Calculated properties

Within PET-OMAD-S (machine-learned potential), ordered W0.5Mo0.5S3 (No. 123) is found to have a mean atomic volume of 24.9 Å3/atom. Within GGA-PBEsol, AlInMgO4 (No. 74) is found to have a mean atomic volume of 11.2 Å3/atom. Within rSCAN, TiSrO3 (No. 221) (P = 20 GPa) is found to have a mean atomic volume of 11.0 Å3/atom. When TiSrO3 (Pm-3m) at ambient pressure is measured, the volume is 11.85 Å³/atom (diffraction). Within PBE+U, Rb2V2Sb2O7 (P-3m1) is found to have a mean atomic volume of 21.1 Å3/atom. Ti2Ag (I4/mmm) (+2% biaxial strain in the (001) plane) was studied in GGA-PBEsol, where its mean atomic volume equals 16.8 Å3/atom. ReSTe (No. 216) was studied in SevenNet-0 (machine-learned potential), where its mean atomic volume equals 22.8 Å3/atom. Measurements on ReSTe (F-43m) find a volume of 21.19 Å³/atom (diffraction). Within LAK, MoVN2 (No. 187) is found to have a mean atomic volume of 9.6 Å3/atom. Within GGA-PBE, rock-salt ZrN (No. 225) is found to have a mean atomic volume of 12.1 Å3/atom. As measured, it has a volume of 11.99 Å³/atom (diffraction). Ge2SbNbO6 (No. 38) was studied in GGA-PBEsol, where its mean atomic volume equals 15.0 Å3/atom. TiO2-II (uniaxially strained by +0.8% along [001]) was studied in Buckingham (force field), where its mean atomic volume equals 10.0 Å3/atom. In experiments on unstrained TiO2 (P42/mnm), the volume is 10.41 Å³/atom (diffraction). LiAg2Al (Fm-3m) was studied in PBE+D3(BJ), where its mean atomic volume equals 15.0 Å3/atom. In experiments on it, the volume is 15.74 Å³/atom (diffraction). Within SevenNet-0 (machine-learned potential), ordered Hg0.25Zn0.75S0.5Se0.5 (No. 156) is found to have a mean atomic volume of 23.6 Å3/atom. Within DFT-LDA, AlB3P4 (No. 44) is found to have a mean atomic volume of 17.1 Å3/atom. Within SevenNet-l3i5 (machine-learned potential), Cu3Pt2Co3 (No. 99) is found to have a mean atomic volume of 12.4 Å3/atom. ordered Cd0.25Hg0.75S0.75Te0.25 (No. 156) was studied in Stillinger-Weber (force field), where its mean atomic volume equals 26.9 Å3/atom. PtMoTi2Si4 (No. 6) ((001) biaxial strain, ε = +3%) was studied in PET-OMAD-S (machine-learned potential), where its mean atomic volume equals 14.7 Å3/atom.